| compound | space group | system | theory | remark | result | experiment |
|---|---|---|---|---|---|---|
| Mg2GaAl3O8 | Cm | -0.75% uniaxial strain along [010] | PBE0@PBE | - | computed smallest direct gap 5.864 eV | - |
| Zn2SiGeP4 | Pc | - | r2SCAN | - | electron band mass 0.45 m0 | - |
| berthierite (FeSb2S4) | Pnma | -2.4% biaxial strain in the (001) plane | PBEsol | - | volume 18.4 Å³/atom | unstrained FeSb2S4 (Pnma): volume 21.77 Å³/atom (diffraction) |
| AlFe3 | Fm-3m | - | PBEsol | - | net spin moment 1.45 Bohr magnetons per atom | saturation moment per atom 1.3 μB |
| CsNaTe | P4/nmm | - | PBE | - | computed smallest direct gap 1.407 eV | - |
| PtLi3 | Fm-3m | - | r2SCAN+SOC | - | D(E) averaged from about 0.2 eV below to about 0.2 eV above E_F 0.298 states/eV per atom; average Fermi velocity 6.689 10⁵ m/s | - |
| CoFeO4 | - | 2D sheet | RPBE | - | D(E) averaged from about 0.2 eV below to about 0.2 eV above E_F 0.574 states/eV per atom; degree of spin polarisation around E_F -76.19 %; maximum spin magnetic moment on a single atom 1.891 μB | - |
| Pb2ScTaO6 | P4/mmm | - | PBE | doubtful | hole eff. mass (directional harmonic avg.) 0.514 m0 | - |
| SnCuGd | P63mc | -1% uniaxial deformation along [1-100] | PBEsol | - | maximum spin magnetic moment on a single atom 7.165 μB | unstrained SnCuGd (P63mc): ordered moment 6 μB (polycrystal, for Gd, 4 K, neutron powder diffraction) |
| pyrargyrite Ag3SbS3 | R3c | ε_biax = -0.8% in the (0001) plane | PET-OMAD-S+D3(BJ) (machine-learned potential) | - | volume 19.8 Å³/atom | unstrained Ag3SbS3 (R3c): volume 21.94 Å³/atom (diffraction) |
| SiGe | Cm | +2% biaxial strain in the (001) plane | r2SCAN+rVV10 | - | hole eff. mass (directional harmonic avg.) 0.150 m0; strain energy per atom 10.42 meV atom⁻¹; average in-plane normal stress (+ tensile, − compressive) 3.826 GPa | - |
| InSbTe3 | Immm | - | SCAN | doubtful | D(E) averaged from about 0.2 eV below to about 0.2 eV above E_F 0.371 states/eV per atom | - |
| GeTi3O8 | R3m | - | MACE-MPA-0 (machine-learned potential) | - | ΔH_f -2.81 eV per atom | - |
| ZnGeN2 | R3m | under 12 GPa | PBEsol | - | volumetric change -6.035 % | - |
| Cd2SSe | P-4m2 | - | PBEsol | - | computed E_gap 0.68 eV | - |
| AlScO3 | Cm | - | LDA | - | computed E_gap 3.91 eV | - |
| Ti3ZrO8 | P2 | - | r2SCAN | - | wavenumber of the lowest-lying optical phonon at the Brillouin zone centre (negative if imaginary) 122.3 1/cm | - |
| Ga2YN3 | C2/c | - | PBEsol | - | volume 11.3 Å³/atom | - |
| AuCu2 | I4/mmm | +1% uniaxial strain along [110] | EAM (force field) | - | volume 13.5 Å³/atom | - |
| CsW2N6 | Fd-3m | at 5 GPa | PBE | - | lattice constant a 10.56 Å; theoretical density 6.604 g cm⁻³; average distance from each atom to its closest neighbor 2.119 Å; shortest bond length from W to its first coordination sphere 1.966 Å; maximum first-shell W–neighbour separation r_max 1.966 Å; volumetric change -5.240 % | - |
| MoWTa | Fmm2 | -1.5% uniaxial deformation along [100] | PBE | - | lattice constant a 3.163 Å; b lattice parameter 4.611 Å; lattice constant c 13.60 Å; theoretical density 15.42 g cm⁻³; average distance from each atom to its closest neighbor 2.734 Å; shortest bond length from Mo to its first coordination sphere 2.709 Å | - |
| Au2CaBaSi2 | Pmm2 | - | PBEsol | - | ΔH_f -0.60 eV per atom | - |
| Zr3HfO8 | P-4m2 | ε_biax = +3% in the (001) plane | HSE06@PBE | - | computed E_gap 5.55 eV | - |
| Pt6FeMn | P4/mmm | - | r2SCAN | - | net spin moment 1.17 Bohr magnetons per atom | - |
| SnCrTe3 | R-3 | - | LDA | - | volume 28.2 Å³/atom | - |
| MoSeS | P-3m1 | -1% uniaxial deformation along [11-20] | HSE06@PBE | - | computed E_gap 1.15 eV | MoSeS (P3m1): optical gap 1.68 eV (film, 1 layer, photoluminescence) |
| Pd4SiGe3 | R3 | - | PET-OMat-S (machine-learned potential) | - | B_0 120 GPa | - |
| WSbBi | Pmn21 | - | PET-OMAD-S (machine-learned potential) | doubtful: it relaxed to a cell whose proportions differ from the given one's by over 8% | volume 23.8 Å³/atom | - |
| CaCo2O4 | Cmcm | -0.75% biaxial strain in the (001) plane | LDA | - | computed E_gap 0.00 eV | - |
| CdSeO4 | Cmcm | - | PBE | - | theoretical density 4.634 g cm⁻³; average distance from each atom to its closest neighbor 1.775 Å; lattice constant a 5.706 Å; b lattice parameter 8.692 Å; lattice constant c 7.382 Å; mean distance between the cadmium site and the 6 closest atoms 2.342 Å | - |
| half-Heusler SnAuMg | - | under 1.5 GPa | PBE+D3(BJ) | - | volume 22.0 Å³/atom | SnAuMg (F-43m) at ambient pressure: volume 21.95 Å³/atom (diffraction) |
| Al3In2Sc2N7 | R3m | ε_biax = -2% in the (0001) plane | PBEsol | - | hole eff. mass (directional harmonic avg.) 0.610 m0; strain energy per atom 14.29 meV atom⁻¹; average in-plane normal stress (+ tensile, − compressive) -11.20 GPa | - |